DFT results

GGA-PBEsol predicts that B2 ZrNi has a volume of 15.9 A^3/atom. In the lab, ZrNi (Cmcm) shows a volume of 16.65 Å³/atom (diffraction). GGA-PBEsol predicts that ZrSiC₂ (P6₃mc, no. 186) (+2.4% biaxial strain in the (0001) plane) has a volume of 13.6 A^3/atom. PET-OMat-S (machine-learned potential) predicts that ordered Ga₀.₅Al₀.₅As (P4/mmm, no. 123) has a volume of 19.1 A^3/atom. rev-vdW-DF2 gives SnPbSeTe (Pmn2₁, no. 31) (at 6 GPa) a volume of 27.0 A^3/atom. GGA-PBE predicts that Au2S3 (Fdd2) has a volume of 21.5 A^3/atom. EAM (force field) predicts that Pd2Ni5 (Immm) has a volume of 12.2 A^3/atom. PBE+U gives LiScMn₂O₄ (P4/nmm, no. 129) a volume of 12.2 A^3/atom. PET-OMat-S (machine-learned potential) predicts that MoTa₂ (P3̄m1, no. 164) has a volume of 17.4 A^3/atom.